First-principles data

| crystal | symmetry | case | method | remark | result | observed |
|---|---|---|---|---|---|---|
| Ag2S | P212121 | - | DFT-PBEsol | - | volume 17.4 Å³/atom | Ag2S (P21/c): volume 18.93 Å³/atom (diffraction) |
| Ti3FeRh2 | P4/mmm | (101) surface, 11.2 Å film | DFT-r2SCAN | - | surface energy 2.51 J/m2 | - |
| Co₄Ga₃Zn(101̄0) slab | R3̄m | 4.6 Å film | DFT-PBEsol | - | surface energy 1.85 J/m2 | - |
| MgO₃Si post-perovskite | Cmcm | Pt_Si, 25% Pt | sX-LDA | - | calculated widest gap near the Fermi level 3.838 eV; calculated gap between filled and empty levels 3.838 eV | undoped MgO3Si (enstatite, Pbca): band gap 8.8 eV (300 K, normal-incidence specular reflectance) |
| As₂Mo₂P | Cm | - | DFT-HSE06 | - | density of states within about 0.4 eV of the Fermi level 0.250 states/eV per atom; energy of mixing from Mo2P3 and Mo2As3 in the C2/m structure 5.872 meV/atom | - |
| ordered Ge₀.₄Si₀.₆ | I4̄m2 | neutral Vac_Si (site 3 of 3), 30-atom cell, Ge-rich | PET-MAD-S 1.6 (machine-learned potential) | - | formation energy 3.37 eV | - |
| SnTe₄Ti | I4̄ | In_Sn, 1 in 5 | DFT-r2SCAN | - | lattice constant a 6.256 Å; lattice constant c 11.48 Å; mean distance from the doped site to its 4 nearest neighbours 2.815 Å; change in volume per atom -0.871 % | - |
| CrIr₃ | Pm3̄m | Ge_Cr, 1 in 8 | r²SCAN+rVV10 | doubtful: it includes the strain energy of another functional's geometry | substitution energy 1.08 eV | - |
| Y2ZnAl | Fm-3m | neutral Al vacancy, 32-atom cell, from the pure elements | DFT-HSE06 | doubtful: it includes the strain energy of another functional's geometry | formation energy 2.07 eV | - |
| Ba2PdAu6Si | R-3m | - | SevenNet-l3i5 (machine-learned potential) | - | volume 24.9 Å³/atom | - |
| Ag₄CuLa₅(110) slab | P4/mmm | 5.2 Å film | DFT-PBEsol | - | density of states within about 0.2 eV of the Fermi level 1.575 states/eV per atom | - |
| Ni2VP3 | Pmc21 | (010) surface, 8.6 Å film | DFT-PBEsol | - | magnetic moment 0.17 μB/atom | - |